Compound  Space group  Case  Theory  Remark  Result  lab value
zinc-blende Si0.5Ge0.5  F-43m, No. 216  -  GGA-PBEsol  -  lattice parameter a 5.538 Å; ρ_calc 3.938 g cm⁻³; average nearest-neighbor distance 2.398 Å; minimum pair distance r_min (H atoms omitted) 2.398 Å  -
CSi3  P3m1, No. 156  (11-20) surface, t_film = 11.8 Å  Tersoff (force field)  -  surface energy γ 0.76 J/m2  -
ordered GaTe0.5Se0.5  P3m1, No. 156  free-standing 2D crystal, 2-layer  HSE06@PBE  -  calculated bandgap energy 1.63 eV  GaTe0.5Se0.5 (alloy, monoclinic, C2/m): band gap = 1.8 eV (nanostructure, photoluminescence)
CaSr3  Pm-3m  -  GGA-PBE  -  average volume per atom 51.5 Å3/atom  -
TiTaSi4  Amm2, No. 38  neutral titanium vacancy, 30-atom supercell, elemental reference states  PET-MAD-S 1.6 (machine-learned potential)  -  defect formation energy 2.92 eV  -
HfTaNbC3  I4mm  (110) surface, 6.7 Å film  r²SCAN  -  DOS within ~0.2 eV of EF 0.217 states/eV per atom  -
diamond-cubic germanium  Fd-3m, No. 227  (001) surface, 10.0 Å thick hydrogen-passivated film  GGA-PBE  -  calculated lowest direct bandgap 1.117 eV  -
Mo2CuNiAl8  P4/mmm  Cd substituting for Al, 1 in 16  GGA-PBEsol  -  DOS within ~0.4 eV of EF 0.228 states/eV per atom  -
Mo4S3Te5  Pm  sheet, 2 layers  PBE+D3(BJ)  -  cleavage energy Ecl 0.46 J/m2  -
Sn2CuO3  P4/nmm  -  DFT-LDA  -  average volume per atom 15.8 Å3/atom  -
hafnium(IV) oxide  Pbca, No. 61  (001) surface, t_film = 10.1 Å  r²SCAN  -  electron affinity 3.70 eV  HfO2 (phase not stated): electron affinity = 2.5 eV
BaSrBiSb5  P4/mmm  -  r²SCAN  doubtful  DOS within ~0.4 eV of EF 0.566 states/eV per atom  -